Simulation summary

Within PBE+D3, P(Ge) in tetragonal Sn2CGe [P-4m2] (1 in 8) (remark: doubtful: it includes the strain energy of another functional's geometry) is found to have an energy of substitution of -0.50 eV.
rhombohedral InScZnO4 [R3m] was studied in PBE0, where its theoretical minimum direct energy gap equals 4.239 eV.
Within RPBE, the (110) cubic CsKS surface [F-43m] (5.5 Å film) is found to have an ionization potential (IP) of 2.31 eV.
rock-salt LaSe [Fm-3m] was studied in DFT (PBE), where its electronic DOS in a window of about ±0.2 eV centered on the Fermi energy equals 0.498 states/eV per atom and its average Fermi velocity equals 8.430 10⁵ m/s.
rhombohedral ordered Mg0.5Cd0.5S [R-3m] was studied in r2SCAN meta-GGA, where its formation energy equals -1.18 eV atom⁻¹.
Pb(In) in a sheet of InGaSSe (1 in 9) was studied in DFT (PBE) (remark: doubtful), where its work function φ equals 5.07 eV.
Within DFT-LDA, the (10-10) rhombohedral PdNi surface [R-3m] (4.6 Å film) is found to have an electronic DOS in a window of about ±0.2 eV centered on the Fermi energy of 1.710 states/eV per atom, a near-EF spin polarization of -72.63 % and a maximum local spin moment of 0.928 Bohr magnetons.
Within r2SCAN meta-GGA, K3MgCd2F9 [P-3m1] is found to have a formation energy of -2.99 eV atom⁻¹.
the (110) cubic Cs2SiF6 surface [Fm-3m] (6.3 Å film) was studied in DFT (PBEsol), where its surface energy equals 0.15 J/m².
Within PBE+D3(BJ), a 2D sheet of trigonal ZrTe2 [P-3m1] (1 layer) is found to have an electronic DOS in a window of about ±0.2 eV centered on the Fermi energy of 0.344 states/eV per atom.
Within PW91, neutral Be(Al) in monoclinic Be4CuAl [Cm] (under -4.5% of biaxial strain in the (110) plane, 36-atom cell) is found to have an electronic DOS in a window of about ±0.4 eV centered on the Fermi energy of 0.159 states/eV per atom.
Within PET-MAD-S 1.6 (machine-learned potential), GeSi3C3Sn [Cm] is found to have a lowest ω_opt(Γ) (< 0 if imaginary) of 164.5 1/cm.
A 2D sheet of Pb3SiC2 was studied in DFT (PBE), where its electronic DOS in a window of about ±0.4 eV centered on the Fermi energy equals 0.309 states/eV per atom.
A 2D sheet of AlSb was studied in DFT (PBEsol), where its a-axis lattice constant equals 3.414 Å and its thickness between the outermost atoms equals 5.960 Å.
A 2D sheet of ordered Sb2Se0.5S2.5 was studied in PET-OMAD-S (machine-learned potential), where its formation energy equals -0.24 eV atom⁻¹.
monoclinic Cd2ZnS3 [C2] was studied in PET-MAD-S 1.6+D3(BJ) (machine-learned potential), where its maximum zone-centre phonon frequency ω_max of the modelled cell equals 318.6 1/cm.
Measurements on bulk InAs (F-43m) find a band gap of 0.36 eV. The (001) surface of rock-salt InAs [Fm-3m] (14.1 Å film) was studied in PBE+D3(BJ), where its theoretical electronic band gap equals 0.00 eV.
the (100) tetragonal ordered Ge0.75Si0.25 surface [P-4m2] (5.9 Å film, hydrogen-capped) was studied in DFT (PBEsol), where its EA equals 3.24 eV.
Within DFT (PBEsol), the (001) cubic ZrOS surface [P213] (11.4 Å film) is found to have a surface energy of 1.54 J/m².
Within revPBE, the (11-20) trigonal ordered Mg0.75Zn0.25O surface [P3m1] (8.0 Å film) is found to have an EA of 2.31 eV.
Within r2SCAN meta-GGA, neutral Vac(H) in cubic TiH [Fm-3m] (54-atom cell, H-rich) is found to have a ΔEf of 0.76 eV.
orthorhombic W2Mo [Fmmm] was studied in DFT-LDA, where its electronic DOS in a window of about ±0.2 eV centered on the Fermi energy equals 0.519 states/eV per atom and its average Fermi velocity equals 7.591 10⁵ m/s.
Within r2SCAN meta-GGA, In(Si) (site 1 of 5) in orthorhombic ordered WGe0.25Si1.75 [Amm2] (1 in 21) is found to have an electronic DOS in a window of about ±0.4 eV centered on the Fermi energy of 0.175 states/eV per atom.
Within DFT (PBE), TiRu2Al [P4/mmm] (remark: doubtful: it includes the strain energy of another functional's geometry) is found to have a formation energy of -0.72 eV atom⁻¹.
orthorhombic BeNi3Al2 [Cmmm] was studied in MACE-MPA-0 (machine-learned potential) (remark: without LO-TO splitting), where its ω_max(Γ) equals 448 1/cm.
Within DFT (PBEsol), the (010) orthorhombic WMoGeSi3 surface [Amm2] (4.6 Å film) is found to have a surface energy of 2.28 J/m².
Neutral In(Sb) (next to 4 In) in trigonal In2GaSb3 [P3m1] (24-atom cell) was studied in r²SCAN+SOC, where its electronic DOS in a window of about ±0.4 eV centered on the Fermi energy equals 0.187 states/eV per atom.
When bulk SrSi2 (P4132) is measured, the band gap is 0.04 eV (infrared optical conductivity). Within PBEsol+D3, the (110) alpha-ThSi2-type SrSi2 surface (7.8 Å film) is found to have a theoretical electronic band gap of 0.00 eV.
rhombohedral LiAgBi2O6 [R3] was studied in r²SCAN+D4, where its volume equals 13.5 Å3/atom.
When MoS2 (P63/mmc) is measured, the electron affinity is 4 eV. Within HSE06@PBE, a 2D sheet of 3R-MoS2 [R3m] (2 layers) (remark: doubtful) is found to have an EA of 3.87 eV.
As measured, the (110) surface of ZnS (F-43m) has an electron affinity of 3.8 eV ((110) face, photoemission ionisation energy minus band gap). the (110) zinc blende ZnS surface (9.5 Å film) was studied in DFT-LDA, where its EA equals 3.93 eV.
A (100) film of Ru2GeSi (about 10 Å thick) was studied in DFT (PBE), where its work function φ equals 4.57 eV.